DFT results

Within r²SCAN, a hafnium-for-scandium substitution (Hf_Sc) in C14 ScOs2 (1 in 12) is found to have a substitution energy of 0.0 eV.
Within LAK, a cadmium-for-silver substitution (Cd_Ag) (site 3 of 3) in dyscrasite (Ag3Sb) in Pmm2 (1 in 24) is found to have an average DOS within approximately ±0.4 eV of the Fermi level of 0.262 states/eV per atom.
Within SevenNet-0+D3(BJ) (machine-learned potential), Bi2InSbS2Te4 in Pm is found to have a formation energy per atom of -0.3 eV per atom.
A neutral tin monovacancy (V_Sn) in Rh2CdSn in Fm-3m (32-atom cell) was studied in PBEsol (remark: doubtful), where its average DOS within approximately ±0.4 eV of the Fermi level equals 0.353 states/eV per atom.
Within r²SCAN, neutral antisite aluminum on the antimony sublattice (Al_Sb) in Al3As2Sb in I-4m2 (54-atom cell) is found to have an average outward displacement of the defect's nearest neighbors of -0.054 Å and a largest displacement magnitude among host-lattice atoms of 0.169 Å.
Within PBE, a two-dimensional structure of AlN in P-6m2 (2 layers) (remark: doubtful) is found to have a CBM depth below vacuum of 3.0 eV. Experimentally, AlN (wurtzite, P63mc) has an electron affinity of 1.9 eV (298 K).
the CsI3(001) surface in Pnma (10.1 Å film) was studied in HSE06@PBE, where its calculated minimum vertical band gap equals 2.773 eV. Measurements on bulk CsI3 (Pnma) find a band gap of 1.79 eV (single crystal).
Ti2GeSi3 in C222_1 was studied in PBE, where its calculated band gap equals 0.0 eV.
Within LDA, ZnCd2S3 in Cmc2_1 is found to have a ZnS–CdS mixing energy (P63mc endmembers as reference) of 4.435 meV atom⁻¹.
Within PBE+D3(BJ), a neutral germanium monovacancy (V_Ge) (4-fold site) in Ge3Si3N8 in R-3m (28-atom cell, from the pure elements) (remark: doubtful: it includes the strain energy of another functional's geometry) is found to have a ΔEf of 8.2 eV.
NbWS4 in Pmma was studied in PBE+D3(BJ), where its mean atomic volume equals 18 Å^3/atom.
Within PBEsol, a magnesium-for-lithium substitution (Mg_Li) in LiC6 in P6/mmm (under -3% of biaxial strain in the (0001) plane, 1 in 6) is found to have a substitution energy of 2.1 eV.
A germanium-for-silicon substitution (Ge_Si) (next to 4 Si) in SnSi3 in P-3m1 (1 in 24) was studied in PBE (remark: doubtful: it includes the strain energy of another functional's geometry), where its substitution energy equals -0.1 eV.
Within r²SCAN+D3(BJ)-ATM, a strontium-for-thorium substitution (Sr_Th) in ThCu2Si2 in I4/mmm (1 in 5) is found to have an average DOS within approximately ±0.4 eV of the Fermi level of 0.239 states/eV per atom.
The (11-20) surface of CuPt-ordered Ga2PAs in R3m (3.9 Å film) was studied in HSE06@PBE, where its calculated minimum vertical band gap equals 2.632 eV. As measured, GaP0.5As0.5 (alloy, F-43m) has a smallest direct gap of 2.04 eV (polycrystal, 1e+17 carriers per cm³, 300 K, electroreflectance).
Within r²SCAN, Li2SnWO6 in R3 is found to have a cell parameter a of 5.129 Å and a lattice constant c of 13.70 Å.